PBE gives HfTiSe4 (P-3m1) a density of states within about 0.4 eV of the Fermi level of 0.219 states/eV per atom. SevenNet-l3i5 (machine-learned potential) predicts that PbSb2O6 (P-31m) has a volume of 15.3 Å³ per atom. In experiments on PbSb2O6 (P-31m), the volume is 14.49 Å³/atom (diffraction). r²SCAN+rVV10 gives rhombohedral PbSnSSe (R3m, no. 160) (remark: doubtful: the gap is so narrow that the bands may be inverted) a hole mass (harmonic mean over directions) of 0.101 m_e. r2SCAN predicts that Zr substituting for Ti in NaTiO2 (R3m) (1 in 7) has a density of states within about 0.4 eV of the Fermi level of 0.384 states/eV per atom. PBE predicts that the (11-20) surface of InGaPAs (R3m) (4.1 Å film) has a surface energy of 0.44 J/m². SevenNet-l3i5 (machine-learned potential) gives Ni substituting for Cu in WCuAl4 (Cmme) (1 in 6) a substitution energy of -0.78 eV. PBEsol gives monoclinic KY2AgO4 (C2/m, no. 12) a lattice constant a of 11.78 Å, a lattice constant b of 3.429 Å, a lattice constant c of 5.964 Å, a density of 5.448 g/cm³, a mean distance to the nearest neighbour of 2.347 Å and a β of the conventional cell of 100.4 °. PBEsol predicts that the cubic WAl12 (001) surface (Im-3, no. 204) (7.5-Å-thick slab) has a mean distance to the nearest neighbour of 2.677 Å, a distance between the film's outermost nuclei of 6.293 Å and a shortest distance between two atoms of 2.648 Å. rSCAN predicts that a neutral Se interstitial in Mg4P2Se (P4/mmm) (28-atom cell) has a density of states within about 0.4 eV of the Fermi level of 0.326 states/eV per atom. PBE gives monoclinic Mg2Ti3SnO10 (Cm, no. 8) (remark: doubtful: it includes the strain energy of another functional's geometry) an energy of mixing from MgTi2O5 and MgSn2O5 in the Cmcm structure of 21.41 meV/atom. MACE-MPA-0 (machine-learned potential) gives Pd4Ni2Sn2Ge (Pm) a formation energy of -0.39 eV per atom. PBEsol gives monoclinic HfZr2N3 (C2/m, no. 12) (remark: doubtful: it includes the strain energy of another functional's geometry) a formation energy of -2.06 eV per atom.